First-principles data

Q: What does DFT-HSE06 give for hcp copper (space group P63/mmc)?
A: The atomic volume is 12.0 Å³/atom.
Experiment gives Cu (Fm-3m) a volume of 11.58 Å³/atom (diffraction).

Q: What does DFT-HSE06 give for alpha-titanium?
A: The atomic volume is 17.2 Å³/atom.
Experiment gives it a volume of 17.66 Å³/atom (diffraction).

Q: What does DFT-r2SCAN give for monoclinic Ti4C3 (space group C2/m)?
A: The room-temperature resistivity is 29.4 μΩ·cm.

Task: estimate the HISS result for B19 MoRh (space group Pmma) (-1.2% uniaxial strain along [010]).
Answer: theoretical band-gap energy 0.00 eV
In experiments on unstrained MoRh (phase not stated), the band gap is 0 eV (a metal, no gap).

Task: estimate the DFT-HSE06 result for tetrataenite (NiFe) (+1.5% biaxial strain in the (110) plane) (remark: doubtful: it relaxed to a cell whose proportions differ from the given one's by over 8%).
Answer: density of states within about 0.2 eV of the Fermi energy 0.277 states/eV per atom, spin polarization near EF -24.01 %, largest atomic spin magnetic moment 3.435 μ_B, strain energy 4.057 meV atom⁻¹ and ⟨σ∥⟩ (tension positive) 3.453 GPa
Experimentally, unstrained Fe0.5Ni0.5 (alloy, Fm-3m) has an ordered moment of 2.54 μB (single crystal, for Fe, 300 K, disordered, neutron scattering).

Task: estimate the DFT-r2SCAN result for hexagonal ScTlSe2 (space group P63/mmc) (remark: doubtful).
Answer: CBM effective mass 0.42 m0

Q: What does HSE12s give for orthorhombic MnFeSi8 (space group Cmmm) (remark: doubtful: the cell isn't fully relaxed)?
A: The theoretical band-gap energy is 0.00 eV.

Q: What does DFT-r2SCAN give for triclinic disodium diselenide (NaSe) (space group P-1)?
A: The atomic volume is 27.8 Å³/atom.

Q: What does SevenNet-0 (machine-learned potential) give for rhombohedral Ca2HgO3 (space group R-3m)?
A: The atomic volume is 16.6 Å³/atom.

Q: What does evGW@r2SCAN give for tetragonal Na4Be4AsP3 (space group I4mm) (at 3 GPa)?
A: The theoretical minimum vertical band gap is 2.735 eV.

Task: estimate the DFT-PBEsol result for 3R-copper indium oxide.
Answer: atomic volume 13.5 Å³/atom
As measured, it has a volume of 13.60 Å³/atom (diffraction).

Q: What does DFT-HSE06 give for Ta5Nb3Pt2 (space group Amm2)?
A: The formation energy is -0.28 eV/atom.